{"formula": "InSb₃SeTe₅", "sg": "R3m", "xc": "HSE06+D3(BJ)", "calculated direct band gap [eV]": 0.492}
{"formula": "S₂Se₃TeZn₆", "sg": "P1", "case": "uniaxially strained by +0.75% along [001]", "xc": "DD-RSH-CAM", "calculated direct band gap [eV]": 2.929}
{"formula": "B₂BrI₅", "sg": "Pm", "case": "at p = 8 GPa", "xc": "PBEsol+D3(BJ)", "calculated direct band gap [eV]": 1.330}
{"formula": "MgZnO2", "sg": "Pmmn", "xc": "optB88-vdW", "calculated direct band gap [eV]": 2.889, "measured": "MgZnO2 (alloy, P63mc): band gap = 4.5 eV (film)"}
{"formula": "Cl₆InMgRb", "sg": "P312", "case": "lattice fixed to that of RbMgBiCl₆", "xc": "DD-PBE0", "calculated direct band gap [eV]": 7.196}
{"formula": "CdMgPbSe₄Zn", "sg": "I4̄", "case": "uniaxially strained by -1% along [110]", "xc": "HSE06", "calculated direct band gap [eV]": 2.830}
{"formula": "K₂NbO₄Rb", "sg": "I4̄", "xc": "HISS+SOC", "calculated direct band gap [eV]": 5.818}
{"formula": "Ag₂SeSiTe₂", "sg": "Cmc2₁", "xc": "HISS+SOC", "calculated direct band gap [eV]": 1.564}